## tetragonal K₂TeBrCl₅ in #107, uniaxial [100] strain of -2.4%
evGW0@r²SCAN results
calculated direct gap Eg,dir: 4.437 eV

## tetragonal ordered Cd₀.₂₅Zn₀.₅Hg₀.₂₅Se in #82
GLLB-SC results
calculated direct gap Eg,dir: 1.077 eV

## monoclinic CH₅NO₂ in #7, at 4 GPa
DD-RSH-CAM results
calculated direct gap Eg,dir: 9.251 eV

## monoclinic pearl ash (K₂CO₃) in #11
HSE06 results
calculated direct gap Eg,dir: 5.553 eV

## OsP4 in C2221
HSE06 results
calculated direct gap Eg,dir: 1.800 eV
directionally averaged hole effective mass (harmonic mean): 0.373 m_0
experiment: OsP4 (h, triclinic, P-1): band gap = 0.6 eV (powder, 450 to 500 K, thermal gap, twice the resistivity activation energy, resistivity vs temperature)

## trigonal ScPbIO₆ in #149, in the unit cell of GaPbIO₆
HSE06 results
calculated direct gap Eg,dir: 3.647 eV

## BaSr2Mg3O6 in C2
EV93 results
calculated direct gap Eg,dir: 3.954 eV

## monoclinic Ag₄ScGaB₂S₈ in #5
HSE06 results
calculated direct gap Eg,dir: 3.052 eV

## cubic Cs₃AsF₆ in #225
PBE0 results
calculated direct gap Eg,dir: 6.426 eV

## trigonal Zn₂Pb₃SnS₆ in #156
N12-SX results
remark: doubtful: the gap is so narrow that the bands may be crossed or inverted
calculated direct gap Eg,dir: 0.879 eV

## hexagonal CsRbNiC₂ in #187, in the unit cell of CsRbPtC₂
LDA results
calculated direct gap Eg,dir: 0.925 eV

## trigonal Al₃B₃P₄As₂ in #156
HISS results
calculated direct gap Eg,dir: 1.893 eV
directionally averaged hole effective mass (harmonic mean): 0.344 m_0

## monoclinic C₂H₆Cd in #14, at 0.5 GPa
r²SCAN+D3(BJ)-ATM results
calculated direct gap Eg,dir: 4.215 eV

## CH4 in I-43m, at 1.5 GPa
r²SCANh results
calculated direct gap Eg,dir: 9.574 eV

## monoclinic Ag₃P₁₁ in #8, at 3 GPa
HSE06 results
calculated direct gap Eg,dir: 1.883 eV

## trigonal ordered Mg₀.₅Cd₀.₂₅Zn₀.₂₅O in #156
evGW@r²SCAN results
calculated direct gap Eg,dir: 2.923 eV

## hexagonal Mg₂Sc₂O₅ in #194, uniaxial [11̄00] strain of -1.5%
r²SCANh results
calculated direct gap Eg,dir: 4.847 eV

## tetragonal PbGe₂SeTe₂ in #139
B3LYP results
calculated direct gap Eg,dir: 1.304 eV

## SnClI in Pnma, +0.5% uniaxial strain along [010]
r²SCAN+rVV10 results
calculated direct gap Eg,dir: 2.731 eV

## Ba2CdN2 in I4/mmm, +1% uniaxial strain along [110], other dimensions held
HSE06@PBE results
calculated direct gap Eg,dir: 1.215 eV

## monoclinic C₁₀H₉NO₂ in #4, at 4 GPa
rVV10 results
calculated direct gap Eg,dir: 2.557 eV

## monoclinic C₃H₅AuClN in #11, at 0.5 GPa
evGW0@r²SCAN results
calculated direct gap Eg,dir: 6.119 eV

## chalcopyrite ZnSiAs2 in I-42d, -3.6% biaxial strain in the (110) plane, other dimensions held
evGW0@r²SCAN results
calculated direct gap Eg,dir: 1.393 eV
experiment: unstrained ZnSiAs2 (I-42d): smallest direct gap = 2.12 eV (300 K, reflectance spectra)

## tetragonal bismuth antimonate (BiSbO₄) in #141, in the unit cell of BiVO₄
HSE06 results
calculated direct gap Eg,dir: 3.529 eV
directionally averaged hole effective mass (harmonic mean): 0.669 m_0

## rhombohedral GaBPAs in #160, under biaxial strain of +1.2% in the (0001) plane
HSE06 results
calculated direct gap Eg,dir: 1.867 eV
strain-induced change in total energy: 3.596 meV atom⁻¹
⟨σ∥⟩ (tension positive): 2.845 GPa

## HfO2 in Pmn21, +2.25% shear strain between [100] and [010]
MVS results
calculated direct gap Eg,dir: 4.873 eV
experiment: unstrained HfO2 (monoclinic, P21/c): smallest direct gap = 5.61 eV (powder, 300 K, diffuse reflectance)

## HgB2GeO6 in R-3, -2.25% biaxial strain in the (11-20) plane
r²SCAN results
calculated direct gap Eg,dir: 2.957 eV

## R-Nb2O5 in C2/m, -0.75% biaxial strain in the (100) plane
HSE06 results
calculated direct gap Eg,dir: 4.485 eV
directionally averaged hole effective mass (harmonic mean): 1.849 m_0
experiment: unstrained Nb2O5 (orthorhombic, Pbam): band gap = 3.5 eV

## Ti2RuNiSb2 in I-42d
BLYP results
calculated direct gap Eg,dir: 0.657 eV

## monoclinic elemental chlorine (Cl) in #12
PBEsol+D3 results
calculated direct gap Eg,dir: 1.836 eV

## chalcopyrite magnesium germanium diarsenide
N12 results
calculated direct gap Eg,dir: 0.765 eV

## chalcopyrite copper gallium disulfide in #122, ε = +1.5% along [100], all other strain components zero
HSE06 results
calculated direct gap Eg,dir: 2.131 eV
directionally averaged hole effective mass (harmonic mean): 0.509 m_0
σ (uniaxial, tension positive): 1.565 GPa
experiment: unstrained CuGaS2 (chalcopyrite, I-42d): band gap = 2.43 eV (300 K), hole mass = 0.69 m_e